Compound	Symmetry	Case	Functional	Remark	Result	experimental value
Ti3Se4	C2/m, monoclinic	(20-1) surface plane, Se-terminated, with Se and Ti beneath	r2SCAN	-	vacuum work function 4.4 eV	-
alpha-quartz GeO2	P3121	P on Ge's site next to a vacancy of O	PBE0	the host may rearrange around P_Ge(-1)	binding energy of the complex ((P_Ge–V_O)⁻ from P_Ge⁻ + V_O⁰, positive = bound) 0.03 eV	-
LaCuOSe	P4/nmm, tetragonal	-	r2SCAN	-	average volume per atom 18 Å³ per atom	volume = 18.19 Å³/atom (diffraction)
MgCdSn2As4	I-4, tetragonal	Al_Mg, Δμ at the growth limit of lowest defect ΔHf	r2SCAN+rVV10 with HSE06 band edges	further charges may be stable	E_form at the VBM (q = +1) -0.39 eV; E_form at the VBM (q = 0) 0.44 eV	-